First-principles data

Ca12Be17O29 (F-43m) | DD-RSH-CAM | calculated band gap 7.3 eV
PbNi2V2O8 (lead nickel vanadate) (I4_1cd) | r²SCAN+U | calculated band gap 3.1 eV
GaAs (gallium arsenide) (I4/mmm) | HSE06 hybrid DFT | calculated band gap 0.0 eV; vs lab value: GaAs (F-43m): band gap 1.42 eV (296 K, photoluminescence peak)
TiSn3O8 (Immm) | DD-r²SCANH with spin-orbit coupling | calculated band gap 4.6 eV
Sb2TeSe2 (C2/m) | HSE06 hybrid DFT | calculated band gap 0.7 eV
KMgAs (P4/nmm) | HSE06 with spin-orbit coupling | calculated band gap 1.9 eV
KAsO3 (potassium metaarsenate) (P-1) | HSE06 hybrid DFT | calculated band gap 5.4 eV
K2MgGeTe4 (I-42m) | HSE06 hybrid DFT | calculated band gap 1.5 eV
NdCoGe (P4/nmm) | r2SCAN meta-GGA (remark: 4f levels left out) | calculated band gap 0.0 eV
Y2Rh2Ge (C2/c) | r2SCAN meta-GGA | calculated band gap 0.0 eV
K2SnBi (P2_1/m) | r2SCAN meta-GGA | calculated band gap 0.3 eV
Ti2Sn3O10 (Cmm2) | DD-r²SCANH with spin-orbit coupling | calculated band gap 4.2 eV
Li2CdTiO4 (I-42m) | r2SCAN meta-GGA | calculated band gap 3.5 eV
rock-salt yttrium nitride | r2SCAN meta-GGA | calculated band gap 0.6 eV; vs lab value: band gap 1.5 eV
Cs2LiGa3F12 (R-3m) | r²SCAN0 | calculated band gap 9.6 eV
MgSiO3 (magnesium metasilicate) (P-1) | HSE06 hybrid DFT | calculated band gap 6.3 eV; vs lab value: MgSiO3 (enstatite, Pbca): band gap 8.8 eV (300 K, normal-incidence specular reflectance)
β-zinc pyrovanadate (C2/m) | HSE06 hybrid DFT | calculated band gap 3.6 eV
SnF4 (I4/mmm) | HSE06 hybrid DFT | calculated band gap 5.4 eV
CdZn4Te5 (I-4) | HSE06 hybrid DFT | calculated band gap 2.1 eV
Fe7Ga (I4/mmm) | r²SCAN+rVV10 | calculated band gap 0.0 eV
CaMnO3 (calcium manganite) (R-3) | r²SCAN+U | calculated band gap 2.7 eV; vs lab value: CaMnO3 (Pnma): optical gap 1.55 eV (at room temperature, from the onset of optical conductivity)
MgMnF6 (R-3) | HSE06 hybrid DFT | calculated band gap 5.3 eV
BiBO3 (bismuth orthoborate) (P2_1/c) | r²SCANh | calculated band gap 4.4 eV
Ca2Ni12As7 (P-6) | r2SCAN meta-GGA | calculated band gap 0.0 eV